Simulation summary

r2SCAN gives NaCl-type cerium monosulfide a local spin moment on Ce of 1.03 μB. As measured, it has an ordered moment of 0.57 μB (for Ce). PBEsol predicts that orthopyroxene-type manganese metagermanate has an a-axis length of 5.446 Å, a unit-cell edge length b of 19.236 Å and a lattice constant c of 9.233 Å. In the lab, it shows a = 5.437, b = 19.245, c = 9.228 Å (diffraction, on the paper's own axes). vdW-DF3-opt2 predicts that NdB6 (neodymium hexaboride) (Pm-3m, No. 221) has a volume per atom of 10.0 Å^3/atom. Experimentally, it has a volume of 10.05 Å³/atom (diffraction). RPBE predicts that AlB2-type holmium diboride has a volume per atom of 12.2 Å^3/atom. Experiment gives HoB2 (P6/mmm) a volume of 11.85 Å³/atom (diffraction). PBE predicts that CoBr2 (P-3m1) has a volume per atom of 28.6 Å^3/atom. RPA predicts that FeSi-type osmium monosilicide (P2_13, No. 198) (geometry: r2SCAN) has a cohesive energy per atom of 6.90 eV per atom. vdW-DF3-opt2 gives PtAs2 (Pa-3) a bulk modulus B of 142 GPa. In experiments on PtAs2 (Pa-3), the bulk modulus is 220 GPa (high-pressure equation of state). HSEsol gives hexagonal Laves phase GdRu2 a volume per atom of 17.3 Å^3/atom. PBE predicts that CsDyCdSe3 (Cmcm, No. 63) has an E_f of -1.37 eV per atom. RPBE gives bismuthinite (bismuth sulphide) (Pnma, No. 62) (remark: it relaxed far from the starting structure) a computed band-gap energy of 1.43 eV. Experiment gives it a band gap of 1.3 eV (298 K). HSE06 predicts that K2Ca(CO3)2 (R-3m) has a bulk modulus B of 45 GPa. In experiments on it, the bulk modulus is 48.8 GPa (single crystal, 298 K, single-crystal synchrotron XRD in helium to 6 GPa). r²SCAN-L predicts that rock salt titanium(III) nitride has a volume per atom of 9.5 Å^3/atom. As measured, it has a volume of 9.51 Å³/atom (diffraction).